Crystal & Space group & Case & experimental value & Method & Remark & Result \\
\hline
Mn$_3$GaN & Pm-3m & spins alternating (111) planes & - & GGA-PBEsol & - & mass density 7.910 g/cc; mean nearest-neighbour distance 2.018 angstrom \\
Nb$_2$O$_5$ & Pmmn & +1% uniaxial strain along [001] & unstrained Nb2O5 (orthorhombic T-phase, Pbam): band gap 3.42 eV (powder, UV-vis spectroscopy) & GGA-PBE & - & calculated direct band gap 2.970 eV \\
Sn2ZrTiO6 & Pmm2 & -3% uniaxial strain along [010] & - & GGA-PBEsol & - & CBM effective mass 0.32 m_e \\
CaPbTi$_2$O$_6$ & P4/mmm & - & - & LDA & - & cell volume per atom 11.4 A^3/atom \\
ordered Ga$_{0.5}$Al$_{1.5}$O$_3$ & R3 & +5.4% shear strain between [11-20] and [0001] & Ga0.5Al1.5O3 (alloy, R-3c): band gap 7.88 eV (film, XPS energy-loss onset) & PBE0@PBE & - & calculated direct band gap 7.379 eV \\
FeCo$_6$Pt & P4/mmm & +1.5% biaxial strain in the (110) plane & - & GGA-PBEsol & - & unit cell dimension a 3.570 angstrom; c-axis lattice parameter 7.215 angstrom; mass density 10.92 g/cc; mean nearest-neighbour distance 2.492 angstrom; minimum first-shell distance around Pt 2.492 angstrom; maximum distance from Pt to its first-shell neighbors 2.576 angstrom \\
CaPbZr$_2$O$_6$ & Pmm2 & - & - & r²SCAN+rVV10 & - & cell volume per atom 14.2 A^3/atom \\
NiAs-type CuSn & P63/mmc & - & - & WC & - & D(E$_F$) 0.324 states/eV per atom; mean Fermi velocity ⟨v$_F$⟩ 11.61 10⁵ m/s \\
AgCu$_5$Sn$_2$ & Pm & -2% biaxial strain in the (010) plane & - & GGA-PBEsol & - & calculated band-gap energy 0.00 eV \\
Ti2FeSeS2 & C2 & - & - & GGA-PBE & doubtful: it includes the strain energy of another functional's geometry & formation energy -0.88 eV per atom \\
H3TeCCl3 & P21/c & -2% uniaxial strain along [010] & - & r²SCAN+D3(BJ) & - & E(ε) − E(0) 0.324 meV per atom; uniaxial stress σ (positive in tension) -0.171 GPa \\
CoNiGe$_2$Si$_2$ & R-3m & +2.25% shear strain between [1-100] and [0001] & - & PET-OMat-S (machine-learned potential) & - & E(ε) − E(0) 0.899 meV per atom; shear stress component 0.895 GPa \\